r2SCAN+rVV10 predicts that TiPtS2Te2 (P3m1, trigonal) has an average DOS within approximately ±0.2 eV of the Fermi level of 0.530 states/eV per atom, a degree of spin polarisation around EF of 54.07 % and a maximum local spin moment of 0.223 Bohr magnetons.

HSE06 gives VCoGe (P63/mmc, hexagonal) (-2.4% equibiaxial strain in (0001), other strain components zero) (remark: doubtful: the average over energy may be far from the value at the Fermi level itself, and can even change the other way) an average DOS within approximately ±0.2 eV of the Fermi level of 0.696 states/eV per atom.

HSE06 gives Y3Sc2GaN6 (P4/mmm, tetragonal) (constrained to the Y3Sc2InN6 lattice) a theoretical band gap of 1.24 eV.

PBEsol gives InGaP2 (Cmmm, orthorhombic) (pressure: 6 GPa) (remark: doubtful) a static dielectric constant of 11.7.

PBEsol gives delafossite PdCoO2 (pressure: 7.5 GPa) (remark: doubtful: two programs disagree under PBEsol) an unscreened plasma frequency along c of 0.288 eV and a ρ0λ along c of 3041 10⁻¹⁶ Ω m². In the lab, PdCoO2 (R-3m) at ambient pressure shows a plasma energy of 0.285 eV (single crystal, along c, 295 K, polarized reflectance).

rSCAN predicts that Nb2WMo (Fm-3m, cubic) has an average DOS within approximately ±0.2 eV of the Fermi level of 0.576 states/eV per atom and an average band velocity magnitude at EF of 8.187 10⁵ m/s.

r2SCAN predicts that ZrPtAl (P63/mmc, hexagonal) has a theoretical band gap of 0.00 eV.

MACE-MPA-0 (machine-learned potential) gives RuCo2Ni2 (R-3m, rhombohedral) (+0.8% biaxial strain parallel to (0001)) (remark: without LO-TO splitting) a top zone-centre optical mode of 246 cm^-1.

LDA predicts that Ta2ZrWC2 (P3m1, trigonal) has an average DOS within approximately ±0.2 eV of the Fermi level of 0.296 states/eV per atom.

HSE12+SOC predicts that alpha-lead(IV) oxide (Pbcn, orthorhombic) (uniaxially strained by -1% along [100]) has an average volume per atom of 13.2 Å^3/atom. In experiments on unstrained PbO2 (Pbcn), the volume is 13.49 Å³/atom (diffraction).

PBEsol gives Ag2InGaO4 (Pmma, orthorhombic) (remark: doubtful) a lattice thermal conductivity at room temperature, averaged over x, y and z of 10.88 W/(m·K) and a lattice thermal conductivity (κxx + κyy + κzz)/3 at room temperature with one isotope per element of 10.94 W/(m·K).

r2SCAN+D3(BJ) predicts that In3GaSe4 (R3m, rhombohedral) (uniaxially strained by -0.8% along [11-20]) has an elastic strain energy of 0.377 meV per atom and a σ (uniaxial, tension positive) of -0.537 GPa.

optPBE-vdW predicts that HfTiAu2 (P4mm, tetragonal) has a lowest Γ-point phonon frequency excluding acoustic modes (imaginary reported as negative) of 91.52 cm^-1.

LDA gives CdAg3 (P-6m2) (remark: doubtful) an average band velocity magnitude at EF of 11.68 10⁵ m/s.

PBEsol gives Mg4Mn3RuAl4 (Immm) an average DOS within approximately ±0.4 eV of the Fermi level of 0.673 states/eV per atom, a degree of spin polarisation around EF of -40.66 %, a polycrystalline shear modulus in the Voigt-Reuss-Hill approximation of 48.80 GPa, a polycrystalline Young's modulus (Hill) of 119.9 GPa, a highest zone-center phonon frequency of the computed cell of 388.4 cm^-1 and a maximum local spin moment of 2.813 Bohr magnetons.

HISS gives copper zinc tin selenide (Cu2ZnSnSe4) (I-42m, tetragonal) (+2% biaxial strain parallel to (110)) a theoretical Eg (direct) of 1.077 eV, an elastic strain energy of 7.263 meV per atom and a mean in-plane stress (negative in compression) of 2.479 GPa. Experiment gives unstrained Cu2ZnSnSe4 (I-4) a band gap of 1.0 eV.

GFN1-xTB (tight binding) gives GaB3N4 (Pm, monoclinic) an average volume per atom of 8.2 Å^3/atom.

HSE06 gives WVSiGe3 (Amm2, orthorhombic) an average DOS within approximately ±0.2 eV of the Fermi level of 0.287 states/eV per atom.

r2SCAN predicts that HfCuIn (P63/mmc, hexagonal) has an average DOS within approximately ±0.2 eV of the Fermi level of 0.706 states/eV per atom, an orientationally averaged unscreened plasma frequency of 4.765 eV, an ab-plane unscreened plasma frequency of 3.844 eV, an unscreened plasma frequency along c of 6.210 eV, a ρ × λ (directional average) of 10.21 10⁻¹⁶ Ω m² and a ρλ figure of merit for basal-plane transport of 15.96 10⁻¹⁶ Ω m².

LDA (VWN) predicts that W3GeSi2 (P4/mmm, tetragonal) has an average DOS within approximately ±0.2 eV of the Fermi level of 0.948 states/eV per atom.

PBEsol+D3(BJ) predicts that NaBeAs (P-6m2) has a theoretical Eg (direct) of 1.465 eV.

r2SCAN gives Zn2PbSnS4 (P2/m, monoclinic) an average distance from Zn to its 6 nearest neighbors of 2.595 Å.

r2SCAN+rVV10 predicts that ZrHf2S2Se4 (C2, monoclinic) has a hole effective mass (harmonic mean over directions) of 0.606 m0.

r2SCAN predicts that LiAgO2 (C2/c, monoclinic) has an enthalpy of formation of -0.80 eV/atom.

r2SCAN+SOC gives Ca4La3YZn4 (Cm, monoclinic) an enthalpy of formation of -0.18 eV/atom.

PBEsol gives Li2Ba2ZrS5 (C2/m, monoclinic) a lowest Γ-point phonon frequency excluding acoustic modes (imaginary reported as negative) of 46.65 cm^-1.

r2SCAN+D4 gives K2CdThTe3S (Pm) (remark: doubtful: the cell and its end members may not have kept one structure) a ΔH_mix relative to K2CdThTe4 (P2/m) and K2CdThS4 (P2/m) of 14.45 meV per atom.

WC gives MnAl2Si (P63/mmc, hexagonal) an average volume per atom of 13.7 Å^3/atom.

PET-MAD-S 1.6 (machine-learned potential) gives Cs4SeTe (P4/mmm, tetragonal) a second-order elastic constant C44 of 2.12 GPa, a Hill-averaged Poisson ratio of 0.350, a longitudinal sound velocity vl (polycrystalline) of 2.129 km s⁻¹, an aggregate shear-wave velocity VS of 1.024 km s⁻¹ and a Debye temperature (elastic) of 90.27 K.

HSE06 predicts that K3NaMoWO8 (P3m1, trigonal) (uniaxially strained by +0.5% along [11-20]) has a lowest Γ-point phonon frequency excluding acoustic modes (imaginary reported as negative) of -25.71 cm^-1.

evGW0@r2SCAN predicts that Al2ZrO5 (Cmcm, orthorhombic) has a theoretical Eg (direct) of 7.469 eV.

HSE06 gives Hf2ZrNi4Sb4 (I-42m, tetragonal) a theoretical band gap of 0.88 eV.